DFT results

Formula & Space group & Case & Functional & Remark & Result & experimental value \\
\hline
Ga$_2$AlPSb$_2$ & P3m1, No. 156 & - & DFT-PBE & - & mass per unit volume 4.519 g/cm^3; mean nearest-neighbour distance 2.536 Å; lattice constant a 4.246 Å; c 10.38 Å; mean distance d$_{avg}$ of the 4 nearest atoms from the P site 2.504 Å & - \\
PbZnTe2 & R-3m & - & DFT-PBE & - & mass per unit volume 7.474 g/cm^3; mean nearest-neighbour distance 3.012 Å; lattice constant a 4.327 Å; c 21.70 Å; mean distance d$_{avg}$ of the 6 nearest atoms from the Te site 3.092 Å & - \\
CuGaTe$_2$ & R3m, No. 160 & - & rev-vdW-DF2 & - & mass per unit volume 6.914 g/cm^3; mean nearest-neighbour distance 2.690 Å; lattice constant a 4.084 Å; c 19.38 Å; mean distance d$_{avg}$ of the 6 nearest atoms from the Cu site 2.662 Å & CuGaTe2 (chalcopyrite, I-42d): density 5.87 g/cm³ \\
MnFe$_2$Co$_3$ & P4/mmm, No. 123 & - & DFT-PBE & - & mass per unit volume 8.700 g/cm^3; mean nearest-neighbour distance 2.464 Å; lattice constant a 2.487 Å; c 10.60 Å; mean distance d$_{avg}$ of the 12 nearest atoms from the Co site 2.491 Å & - \\
Pb$_2$ZrTiO$_6$ & R3m, No. 160 & - & DFT-PBEsol & - & mass per unit volume 8.103 g/cm^3; mean nearest-neighbour distance 2.054 Å; lattice constant a 5.705 Å; c 14.16 Å; closest interatomic contact involving lead 2.455 Å & - \\
NbW$_3$S$_8$ & P$\bar{6}$m2, No. 187 & - & PBE+D3(BJ) & - & mass per unit volume 7.064 g/cm^3; mean nearest-neighbour distance 2.421 Å; lattice constant a 3.188 Å; c 24.07 Å; mean distance d$_{avg}$ of the 6 nearest atoms from the W site 2.414 Å & - \\
AlP$_5$N$_6$ & P$\bar{6}$m2, No. 187 & - & PBE+D3(BJ) & - & mass per unit volume 2.887 g/cm^3; mean nearest-neighbour distance 1.826 Å; lattice constant a 2.906 Å; c 20.91 Å; mean distance d$_{avg}$ of the 3 nearest atoms from the P site 1.877 Å & - \\
CrMn2Sn & Fm-3m & - & DFT-PBE & doubtful & mass per unit volume 8.475 g/cm^3; mean nearest-neighbour distance 2.614 Å; lattice constant a 6.036 Å; mean distance d$_{avg}$ of the 8 nearest atoms from the Cr site 2.614 Å & - \\
PbLi4N2 & #141 & - & DFT-PBEsol & - & mass per unit volume 4.574 g/cm^3; mean nearest-neighbour distance 2.054 Å; lattice constant a 3.784 Å; c 26.67 Å; mean distance d$_{avg}$ of the 6 nearest atoms from the Pb site 2.688 Å & - \\
PbCdS$_2$ & Cm, No. 8 & - & rev-vdW-DF2 & - & mass per unit volume 6.684 g/cm^3; mean nearest-neighbour distance 2.689 Å; lattice constant a 11.76 Å; b 3.932 Å; c 4.126 Å; angle between the a and c axes of the conventional cell 90.11 degrees & - \\
B2 MgSc & Pm$\bar{3}$m, No. 221 & - & DFT-PBEsol & - & mass per unit volume 2.541 g/cm^3; mean nearest-neighbour distance 3.086 Å; lattice constant a 3.564 Å; mean distance d$_{avg}$ of the 8 nearest atoms from the Sc site 3.086 Å & a = 3.594 Å (CsCl type, in two-phase alloy with 31.7 at.% Sc) \\
Ga$_2$AlAs$_3$ & Cm, No. 8 & - & DFT-PBEsol & - & mass per unit volume 4.755 g/cm^3; mean nearest-neighbour distance 2.453 Å; lattice constant a 6.942 Å; b 12.03 Å; c 6.942 Å; angle between the a and c axes of the conventional cell 109.5 degrees & - \\
PbBi & P$\bar{6}$m2, No. 187 & - & DFT-PBEsol & - & mass per unit volume 11.47 g/cm^3; mean nearest-neighbour distance 3.417 Å; lattice constant a 3.417 Å; c 5.958 Å; closest interatomic contact involving lead 3.417 Å & - \\
LaPd$_5$ & P6/mmm, No. 191 & - & DFT-PBEsol & - & mass per unit volume 10.32 g/cm^3; mean nearest-neighbour distance 2.735 Å; lattice constant a 5.308 Å; c 4.426 Å; first-shell ⟨d⟩ at the Pd site 2.679 Å & a = 5.3, c = 4.431 Å (diffraction) \\
SnZrSe$_3$Te & P2$_1$/m, No. 11 & - & PBE+D3(BJ) & - & mass per unit volume 5.968 g/cm^3; mean nearest-neighbour distance 2.716 Å; lattice constant a 9.176 Å; b 3.796 Å; c 9.208 Å; angle between the a and c axes of the conventional cell 94.60 degrees & - \\
Ba2FeWO6 & Fm-3m & +1% biaxial strain in the (001) plane & DFT-PBEsol & - & mass per unit volume 7.620 g/cm^3; mean nearest-neighbour distance 2.141 Å; minimum first-shell distance around O 1.942 Å; d$_{max}$ from O to its first coordination shell 2.126 Å; out-of-plane strain ε$_⊥$ for the (001) orientation -0.988 % & - \\
sylvite (KCl) & - & - & DFT-PBE & - & mass per unit volume 1.904 g/cm^3; mean nearest-neighbour distance 3.192 Å; lattice constant a 6.383 Å; mean distance d$_{avg}$ of the 6 nearest atoms from the K site 3.192 Å & density 1.984 g/cm³ (single crystal, 293 K), a = 6.28 Å (298 K, x-ray diffraction) \\
cubic Rb$_2$SnBr$_6$ & - & - & DFT-PBEsol & - & mass per unit volume 4.256 g/cm^3; mean nearest-neighbour distance 2.871 Å; lattice constant a 10.63 Å; mean distance d$_{avg}$ of the 12 nearest atoms from the Rb site 3.758 Å & a = 10.577 Å (single crystal, 101 K, single-crystal X-ray diffraction) \\
HAlO$_2$ & Pmmn, No. 59 & - & PBE+D3(BJ) & - & mass per unit volume 3.094 g/cm^3; mean nearest-neighbour distance 1.431 Å; lattice constant a 2.895 Å; b 3.750 Å; c 5.930 Å; closest interatomic contact involving aluminum 1.877 Å & HAlO2 (phase not stated): density 3.01 g/cm³ \\
zincblende GaAs & - & -3% biaxial strain in the (001) plane & DFT-PBE & - & mass per unit volume 5.187 g/cm^3; mean nearest-neighbour distance 2.470 Å; minimum first-shell distance around Ga 2.470 Å; d$_{max}$ from Ga to its first coordination shell 2.470 Å; out-of-plane strain ε$_⊥$ for the (001) orientation 2.595 % & unstrained GaAs (cubic, F-43m): density 5.318 g/cm³ (300 K) \\
Co$_3$V$_4$Sn$_4$ & P3m1, No. 156 & - & DFT-PBEsol & doubtful & mass per unit volume 8.476 g/cm^3; mean nearest-neighbour distance 2.553 Å; lattice constant a 4.280 Å; c 10.56 Å; first-shell ⟨d⟩ at the V site 2.790 Å & - \\
Sn$_2$SSe & R$\bar{3}$m, No. 166 & - & DFT-PBEsol & - & mass per unit volume 5.808 g/cm^3; mean nearest-neighbour distance 2.900 Å; lattice constant a 4.133 Å; c 20.20 Å; mean distance d$_{avg}$ of the 6 nearest atoms from the Sn site 2.921 Å & - \\
NaLiMn$_2$O$_4$ & P2/m, No. 10 & - & DFT-PBE & - & mass per unit volume 4.022 g/cm^3; mean nearest-neighbour distance 2.020 Å; lattice constant a 5.673 Å; b 2.860 Å; c 5.708 Å; angle between the a and c axes of the conventional cell 114.7 degrees & - \\
Zn$_4$Se$_3$Te & P3m1, No. 156 & - & DFT-r2SCAN & - & mass per unit volume 5.374 g/cm^3; mean nearest-neighbour distance 2.475 Å; lattice constant a 4.082 Å; c 13.41 Å; mean distance d$_{avg}$ of the 4 nearest atoms from the Zn site 2.506 Å & - \\
Hg10SSe8Te & Cm & - & DFT-PBEsol & - & mass per unit volume 7.962 g/cm^3; mean nearest-neighbour distance 2.644 Å; lattice constant a 30.93 Å; b 4.365 Å; c 8.729 Å; angle between the a and c axes of the conventional cell 98.09 degrees & - \\
NiRhAl$_2$ & P4/mmm, No. 123 & - & DFT-PBEsol & - & mass per unit volume 7.169 g/cm^3; mean nearest-neighbour distance 2.514 Å; lattice constant a 2.931 Å; c 5.813 Å; mean distance d$_{avg}$ of the 14 nearest atoms from the Rh site 2.720 Å & - \\
TaTi$_3$Ge$_4$Si$_4$ & C2, No. 5 & - & DFT-r2SCAN & - & mass per unit volume 6.723 g/cm^3; mean nearest-neighbour distance 2.547 Å; lattice constant a 8.447 Å; b 4.910 Å; c 8.663 Å; angle between the a and c axes of the conventional cell 90.10 degrees & - \\
SrCu$_2$Ge$_2$ & I4/mmm, No. 139 & - & DFT-PBEsol & - & mass per unit volume 6.637 g/cm^3; mean nearest-neighbour distance 2.609 Å; lattice constant a 4.210 Å; c 10.16 Å; mean distance d$_{avg}$ of the 4 nearest atoms from the Cu site 2.450 Å & a = 4.28, c = 10.31 Å \\
Pb2SnTiO6 & P4/mmm & - & DFT-PBE & - & mass per unit volume 8.459 g/cm^3; mean nearest-neighbour distance 2.156 Å; lattice constant a 4.060 Å; c 8.061 Å; mean distance d$_{avg}$ of the 12 nearest atoms from the Pb site 2.864 Å & - \\
Ca3SbN & Pm-3m & +1% uniaxial strain along [110] & DFT-PBEsol & - & mass per unit volume 3.813 g/cm^3; mean nearest-neighbour distance 2.601 Å; minimum first-shell distance around N 2.397 Å; d$_{max}$ from N to its first coordination shell 2.411 Å; average transverse strain -0.165 % & - \\
MnPtS$_2$ & P$\bar{3}$m1, No. 164 & - & DFT-PBE & not the ground state & mass per unit volume 8.179 g/cm^3; mean nearest-neighbour distance 2.503 Å; lattice constant a 3.603 Å; c 5.674 Å; mean distance d$_{avg}$ of the 6 nearest atoms from the S site 2.518 Å & - \\
Ca$_2$BiCl & P3m1, No. 156 & - & DFT-PBEsol & - & mass per unit volume 3.941 g/cm^3; mean nearest-neighbour distance 2.883 Å; lattice constant a 4.645 Å; c 7.319 Å; mean distance d$_{avg}$ of the 6 nearest atoms from the Bi site 3.109 Å & - \\